* GaNSr (P4/nmm): Boltzmann equation in the hybrid HSE06 share of the lattice thermal conductivity that is tunnelling between modes at 300 K by the Boltzmann equation in HSE06 3.80 %, mean width of the phonons, as a share of their frequency, in HSE06 at 300 K 2.6 %
* GeO2 (I-42d): Boltzmann equation in the hybrid HSE06 share of the lattice thermal conductivity that is tunnelling between modes at 300 K by the Boltzmann equation in HSE06 2.01 %, ratio of the best direction's lattice thermal conductivity to the worst's at 300 K by the Boltzmann equation in HSE06 1.39, lattice thermal conductivity in its worst direction at 300 K by the Boltzmann equation in HSE06 8.05 W/(m K), mean width of the phonons, as a share of their frequency, at 300 K by the Boltzmann equation in HSE06 1.82 %, mean lattice thermal conductivity in HSE06 at 300 K 10.1 W/(m K); vs measured: GeO2 (P42/mnm): thermal conductivity = 52.9 W/(m K) (film, 1100 nm, along c, 300 K, time-domain thermoreflectance)
* Y4CuTe3 (Cmmm): Boltzmann equation in the hybrid HSE06 share of the lattice thermal conductivity that is tunnelling between modes at 300 K by the Boltzmann equation in HSE06 4.58 %, mean width of the phonons, as a share of their frequency, at 300 K by the Boltzmann equation in HSE06 1.16 %
* MgMnO3 (R-3): Boltzmann equation in the hybrid HSE06 share of the lattice thermal conductivity that is tunnelling between modes at 300 K by the Boltzmann equation in HSE06 1.49 %, mean width of the phonons, as a share of their frequency, in HSE06 at 300 K 0.9 %
* hexagonal perovskite Ba5O15Ta4: Boltzmann equation in the hybrid HSE06 share of the lattice thermal conductivity that is tunnelling between modes at 300 K by the Boltzmann equation in HSE06 17.96 %, ratio of the lattice thermal conductivity in HSE06 at 300 K in the best direction to that in the worst 1.72, lattice thermal conductivity in HSE06 at 300 K in the worst direction 1.76 W/(m K), mean width of the phonons, as a share of their frequency, in HSE06 at 300 K 2.3 %, mean lattice thermal conductivity at 300 K by the Boltzmann equation in HSE06 2.59 W/(m K)
* KSbP2S6 (P21): Boltzmann equation in the hybrid HSE06 share of the lattice thermal conductivity that is tunnelling between modes at 300 K by the Boltzmann equation in HSE06 33.97 %, ratio of the best direction's lattice thermal conductivity to the worst's at 300 K by the Boltzmann equation in HSE06 1.53, lattice thermal conductivity in its worst direction at 300 K by the Boltzmann equation in HSE06 0.30 W/(m K), mean width of the phonons, as a share of their frequency, at 300 K by the Boltzmann equation in HSE06 5.50 %, mean lattice thermal conductivity in HSE06 at 300 K 0.391 W/(m K)
* chalcopyrite As2MgSi (I-42d): Boltzmann equation in the hybrid HSE06 share of the lattice thermal conductivity that is tunnelling between modes at 300 K by the Boltzmann equation in HSE06 1.00 %, ratio of the best direction's lattice thermal conductivity to the worst's at 300 K by the Boltzmann equation in HSE06 1.00, lattice thermal conductivity in its worst direction at 300 K by the Boltzmann equation in HSE06 19.94 W/(m K), mean width of the phonons, as a share of their frequency, at 300 K by the Boltzmann equation in HSE06 0.50 %, mean lattice thermal conductivity in HSE06 at 300 K 20.0 W/(m K)
* AsCdPSi (I2_12_12_1): Boltzmann equation in the hybrid HSE06 share of the lattice thermal conductivity that is tunnelling between modes at 300 K by the Boltzmann equation in HSE06 0.71 %, ratio of the best direction's lattice thermal conductivity to the worst's at 300 K by the Boltzmann equation in HSE06 1.08, lattice thermal conductivity in its worst direction at 300 K by the Boltzmann equation in HSE06 9.07 W/(m K), mean width of the phonons, as a share of their frequency, at 300 K by the Boltzmann equation in HSE06 0.96 %, mean lattice thermal conductivity in HSE06 at 300 K 9.45 W/(m K)